Simulation summary

Task: estimate the r2SCAN result for the (100) surface of HgSb2 (Pna21).
Answer: E_vac − E_VBM 4.53 eV

Task: estimate the r2SCAN result for a (0 0 1)-oriented Cs4Hg3ZnIn2Al2Te12 surface (C2/c).
Answer: E_vac − E_VBM 4.52 eV

Q: What does r2SCAN+rVV10 give for a (0 0 1)-oriented RbAgCdTe2 surface (I-4m2)?
A: The E_vac − E_VBM is 2.67 eV.

Task: estimate the r2SCAN result for the (211) surface of AcAlO3 (Pm-3m).
Answer: E_vac − E_VBM 6.16 eV

Task: estimate the r2SCAN result for a (1 1 0)-oriented ZnTiN2 surface (I-42d).
Answer: E_vac − E_VBM 4.56 eV

Q: What does r2SCAN give for the (0001) surface of PbNb2O6 (P-31m)?
A: The E_vac − E_VBM is 5.60 eV.

Task: estimate the r2SCAN+rVV10 result for a (1 0 0)-oriented RbCuCdTe2 surface (Pnma).
Answer: E_vac − E_VBM 3.18 eV

Q: What does r2SCAN+D4 give for the (100) surface of orthorhombic GeS (Pnma)?
A: The E_vac − E_VBM is 4.96 eV.
As measured, GeS (orthorhombic (GeS-type, Pnma)) has an ionisation energy of 5.7 eV (photoemission).

Task: estimate the r2SCAN result for a (1 0 0)-oriented Rb2ZrTe3 surface (P21/c).
Answer: E_vac − E_VBM 2.14 eV

Q: What does r2SCAN give for a (1 0 1)-oriented Li2O surface (I41/amd)?
A: The E_vac − E_VBM is 3.83 eV.

Task: estimate the r2SCAN result for a (0001)-oriented YSbO3 surface (R-3).
Answer: E_vac − E_VBM 5.38 eV

Q: What does r2SCAN+rVV10 give for a (0001)-oriented PbBi2Se4 surface (R-3m)?
A: The E_vac − E_VBM is 6.21 eV.

Task: estimate the r2SCAN+rVV10 result for a (0 0 1)-oriented CsDyBi2Se5 surface (Pnma) (remark: 4f levels left out).
Answer: E_vac − E_VBM 5.56 eV

Task: estimate the r2SCAN+rVV10 result for a (0 0 1)-oriented GeS2 surface (P-4m2).
Answer: E_vac − E_VBM 5.92 eV

Q: What does r2SCAN give for the (100) surface of Hf2Zr6Ta2O21 (Ima2)?
A: The E_vac − E_VBM is 9.55 eV.

Q: What does r2SCAN give for a (10-11)-oriented In7B6Se6 surface (R-3)?
A: The E_vac − E_VBM is 4.08 eV.

Q: What does r2SCAN give for the (10-12) surface of HgAs2O6 (P-31m)?
A: The E_vac − E_VBM is 7.63 eV.

Q: What does r2SCAN give for a (1 3 0)-oriented Mg2ZnO3 surface (Immm)?
A: The E_vac − E_VBM is 5.03 eV.

Q: What does r2SCAN give for a (0001)-oriented TlSiTe3 surface (R-3)?
A: The E_vac − E_VBM is 5.42 eV.

Q: What does r2SCAN+rVV10 give for the (001) surface of CdGa6As4Se4 (P-42m)?
A: The E_vac − E_VBM is 4.92 eV.

Q: What does r2SCAN+rVV10 give for a (0001)-oriented InSiSe3 surface (P-31m)?
A: The E_vac − E_VBM is 6.16 eV.

Q: What does r2SCAN+rVV10 give for a (1 0 0)-oriented Ge3SiS8 surface (I-4)?
A: The E_vac − E_VBM is 6.13 eV.

Q: What does r2SCAN give for a (1 0 -3)-oriented Ca2Lu2TaN5 surface (C2)?
A: The E_vac − E_VBM is 3.57 eV.

Task: estimate the r2SCAN+rVV10 result for a (1 0 0)-oriented NbOI2 surface (C2).
Answer: E_vac − E_VBM 5.51 eV